First-principles data

Within DD-r²SCANH, the magnesium cadmium oxide Mg5CdO6 [P4/mmm, #123] is found to have a calculated smallest valence-to-conduction band gap at the same k-point of 5.953 eV.

Within r2SCAN meta-GGA, Sc2HfMn intermetallic [P4/mmm, #123] (remark: doubtful: it relaxed to a cell whose proportions differ from the given one's by over 8%; without LO-TO splitting) is found to have a top zone-centre optical mode of 199 1/cm.

Within r²SCAN+SOC, the lanthanum phosphide La2P [I41/amd, #141] is found to have a formation enthalpy of -1.1 eV atom⁻¹.

the titanium oxide Ti3O [Cmcm, #63] was studied in HSE06 hybrid DFT (remark: without LO-TO splitting), where its top zone-centre optical mode equals 566 1/cm.

Within r²SCAN+D3(BJ)-ATM, the magnesium silver chloride MgAgCl3 [R-3, #148] (+1.5% biaxial strain in the (0001) plane) is found to have a static dielectric constant ε_0 of 8.

VRh intermetallic [P4/mmm, #123] was studied in HISS+SOC, where its calculated energy band gap equals 0.0 eV.

Within PET-MAD-S 1.6 (machine-learned potential), BeS [P42/mnm] is found to have a cell volume per atom of 15 A^3/atom.

Within r2SCAN meta-GGA, A15 V3Pt [Pm-3n] (+1.5% uniaxial strain along [110], other dimensions held) is found to have an average nearest-neighbor distance ⟨d_NN⟩ of 2.470 angstrom, a shortest V–neighbor distance in the first coordination shell of 2.392 angstrom and a longest center-to-vertex distance in the V coordination polyhedron of 2.967 angstrom.

Within DD-r²SCANH, the magnesium molybdenum nitride MgMoN2 [P63/mmc, #194] (+1.6% uniaxial strain along [11-20], other dimensions held) is found to have a calculated smallest valence-to-conduction band gap at the same k-point of 2.127 eV.

the iridium germanide IrGe [P4/nmm, #129] was studied in MACE-MPA-0 (machine-learned potential), where its lowest zone-centre optic mode frequency (negative when imaginary) equals 71.51 1/cm.

the copper titanium telluride Cu4TiTe4 [I-42m, #121] (at 2 GPa) was studied in r2SCAN meta-GGA, where its static dielectric constant ε_0 equals 13.

Experiment gives ZnS (sphalerite, F-43m) a band gap of 3.8 eV (p-type). rock-salt ZnS [Fm-3m] was studied in v2-sregTM (remark: doubtful: the gap is so narrow that the bands may be crossed or inverted), where its calculated smallest valence-to-conduction band gap at the same k-point equals 2.719 eV.

Be4CdSSe4 [I-4m2, #119] was studied in DFT (PBEsol) (remark: without LO-TO splitting), where its top zone-centre optical mode equals 586 1/cm.

the scandium zinc aluminum oxide ScZnAlO4 [Imma, #74] was studied in HSE06 hybrid DFT, where its calculated smallest valence-to-conduction band gap at the same k-point equals 5.176 eV.

the yttrium niobium vanadium oxide Y2NbVO8 [I-4, #82] was studied in r2SCAN meta-GGA (remark: doubtful), where its harmonic average of the effective mass of holes over crystal directions equals 2.779 m0.

Experimentally, unstrained TaNO (C2/m) has a smallest direct gap of 2.59 eV (powder, optical). Within DFT-LDA, TaNO [I41md] (-3% biaxial strain in the (001) plane) is found to have a calculated smallest valence-to-conduction band gap at the same k-point of 2.077 eV.